First-principles data

| formula | symmetry | expt. | functional | remark | S-wave velocity of the polycrystalline material [km/s] | Debye temperature (elastic) [K] |
|---|---|---|---|---|---|---|
| CoF2 | P42/mnm | transverse speed of sound = 2.866 km/s (rutile, 298 K, isotropic Hill average from single-crystal elastic constants, ultrasonic pulse), Debye temperature = 428 K (from elastic constants) | DFT (PBE) | - | 2.708 | 396.7 |
| CuAl3 | C2/m | - | DFT-LDA | - | 3.123 | 429.7 |
| ordered Ga₀.₅Al₀.₅P₀.₅Sb₀.₅ | Pmm2 | - | DFT (PBE) | - | 3.036 | 341.0 |
| gallium monophosphide | R-3m | GaP (F-43m): transverse speed of sound = 3.75 km/s, Debye temperature = 436 K (calorimetric, low-temperature limit) | MACE-MPA-0 (machine-learned potential) | - | 3.161 | 382.8 |
| Ti2SnGeO8 | Cmm2 | - | DFT (PBEsol) | - | 4.446 | 672.3 |
| Ga₂AlSb₃ (gallium aluminum antimonide) | C222₁ | - | DFT (PBEsol) | - | 2.443 | 263.8 |
| zinc-blende scandium(III) nitride | F-43m | ScN (Fm-3m): Debye temperature = 721 K | DFT (PBE) | - | 3.674 | 502.8 |
| Fe-Ru compound FeRu | Fd-3m | - | PET-OMat-S (machine-learned potential) | not the ground state | 3.154 | 442.5 |
| LiScSe2 | Imma | - | DFT-LDA | - | 3.073 | 379.1 |
| InAlSb2 | P-4m2 | - | PET-OMat-S+D3(BJ) (machine-learned potential) | - | 2.075 | 217.4 |
| open-framework Si (Si24) | Cmcm | Si (Fd-3m): transverse speed of sound = 5.5 km/s; Si (diamond, Fd-3m): Debye temperature = 658 K | vdW-DF-C09 | - | 4.557 | 537.4 |
| copper thiogallate | Ama2 | CuGaS2 (I-42d): Debye temperature = 356 K (T to 0 K limit) | SevenNet-0+D3(BJ) (machine-learned potential) | - | 2.253 | 285.9 |